{"formula": "orthorhombic SnSiO₄ (100)", "sg": "Pmn2₁, no. 31", "case": "7.5-Å-thick slab", "xc": "PBE", "calculated Eg (direct) [eV]": 0.480}
{"formula": "trigonal SnSi₅C₆", "sg": "P31m, no. 157", "xc": "HSE06", "calculated Eg (direct) [eV]": 3.334}
{"formula": "trigonal Cd₂SSe (112̄0)", "sg": "P3m1, no. 156", "case": "8.6-Å-thick slab", "xc": "HSE06@PBE", "calculated Eg (direct) [eV]": 2.456}
{"formula": "monoclinic Sb₄S₃Te₃", "sg": "C2/m, no. 12", "case": "nanosheet, 1-layer-thick film", "xc": "r²SCAN+D3(BJ)", "calculated Eg (direct) [eV]": 1.062}
{"formula": "barium hydride chloride", "case": "(100)-cut slab, ca. 9 Å thick, outermost barium exchanged for strontium", "xc": "HSE06@PBE", "calculated Eg (direct) [eV]": 5.224}
{"formula": "W2S3Se", "sg": "Pmn21", "case": "sheet, 1 layer", "xc": "HSE06", "calculated Eg (direct) [eV]": 2.381}
{"formula": "beta-indium(II) selenide", "case": "nanosheet, 2 monolayers", "xc": "r²SCAN+rVV10", "calculated Eg (direct) [eV]": 1.547, "observed": "bulk InSe (P63/mmc): band gap = 1.28 eV"}
{"formula": "hexagonal silver monochloride (101̄0)", "sg": "P6₃mc, no. 186", "case": "7.3-Å-thick slab", "xc": "HSE06@PBE", "calculated Eg (direct) [eV]": 2.820, "observed": "bulk AgCl (Fm-3m): smallest direct gap = 5.15 eV (single crystal, direct transition at zone centre)"}
{"formula": "KH", "sg": "Fm-3m", "xc": "PW91", "calculated Eg (direct) [eV]": 3.461}
{"formula": "3R-MoSe2", "sg": "R3m", "case": "sheet, 2 layers", "xc": "HSE06@PBE", "remark": "doubtful: the step to a band edge, which was taken from another method's bands, may not hold here", "calculated Eg (direct) [eV]": 1.918, "observed": "bulk MoSe2 (2H, P63/mmc): smallest direct gap = 1.69 eV (single crystal, 77 K, A exciton series limit, E perpendicular to c, exciton absorption series)"}
{"formula": "tetragonal ScAlN₂ (110)", "sg": "P4/mmm, no. 123", "case": "8.6-Å-thick slab", "xc": "r2SCAN", "calculated Eg (direct) [eV]": 1.817}
{"formula": "rhombohedral InGaNAs (112̄0)", "sg": "R3m, no. 160", "case": "3.7-Å-thick slab", "xc": "PBE+D3(BJ)", "calculated Eg (direct) [eV]": 1.600}
{"formula": "orthorhombic La₄N₂S₃ (100)", "sg": "Pnnm, no. 58", "case": "13.6-Å-thick slab", "xc": "HSE03", "calculated Eg (direct) [eV]": 1.290}
{"formula": "monoclinic SnPtSe₄", "sg": "P2/m, no. 10", "case": "nanosheet, 2 monolayers", "xc": "LDA", "calculated Eg (direct) [eV]": 0.784}
{"formula": "rhombohedral GaAl₃O₆", "sg": "R3̄, no. 148", "xc": "PBEsol", "calculated Eg (direct) [eV]": 4.830, "observed": "GaAl3O6 (alloy, R-3c): band gap = 7.88 eV (film, XPS energy-loss onset)"}
{"formula": "HfSSe", "sg": "C2/m", "case": "sheet, 3 layers", "xc": "LDA", "calculated Eg (direct) [eV]": 0.581}